Simulation summary

Compound & Symmetry & Case & experiment & Method & Result \\
\hline
L12 Cu$_{3}$Au & Pm-3m, No. 221 & at 4 GPa & Cu3Au (Pm-3m) at ambient pressure: volume 13.08 Å³/atom (diffraction) & DFT-PBEsol & mean atomic volume 12.5 Å^3/atom \\
Rh & - & - & Poisson's ratio 0.26 (fcc, 298 K, annealed), longitudinal speed of sound 6 km/s, transverse speed of sound 3470 m/s, Debye temperature 480 K (low-temperature value) & PET-OMAD-S (machine-learned potential) & VRH Poisson's ratio 0.234; speed of sound (longitudinal, polycrystalline) 6.355 km/s; shear sound speed (polycrystalline) 3.745 km/s; θ$_{D}$ from elastic constants 519.2 K \\